Simulation summary

When Cs6CuAgO2 [P-6m2, no. 187] is calculated with PET-OMat-S (machine-learned potential), the mean atomic volume is 42.7 A^3/atom.

When ordered HfS1.5Te0.5 [P3m1, no. 156] is calculated with PBE+D3(BJ) (remark: doubtful), the mean atomic volume is 23.4 A^3/atom.

We ran DFT (PBE) on InGaPSb [Pmm2, no. 25] (-0.8% biaxial strain parallel to (001)) and found that its mean atomic volume is 27.9 A^3/atom.

We ran WC on niobium arsenide [I41md, no. 109] (+2% biaxial strain parallel to (001)) and found that its mean atomic volume is 17.7 A^3/atom. When unstrained NbAs (I41md) is measured, the volume is 17.39 Å³/atom (diffraction).

When tellurium-I is calculated with r²SCAN+D4, the mean atomic volume is 34.6 A^3/atom. In experiments on it, the volume is 33.94 Å³/atom (diffraction).

We ran MACE-MPA-0 (machine-learned potential) on HfCoNiSi2 [I-4m2] and found that its mean atomic volume is 13.6 A^3/atom.

We ran DFT (PBEsol) on Sn3SeTe2 [I4/mmm, no. 139] and found that its mean atomic volume is 29.5 A^3/atom.

We ran DFT (PBE) on CdZnNbVO7 [P1, no. 1] (-2% biaxial strain parallel to (001)) and found that its mean atomic volume is 14.3 A^3/atom.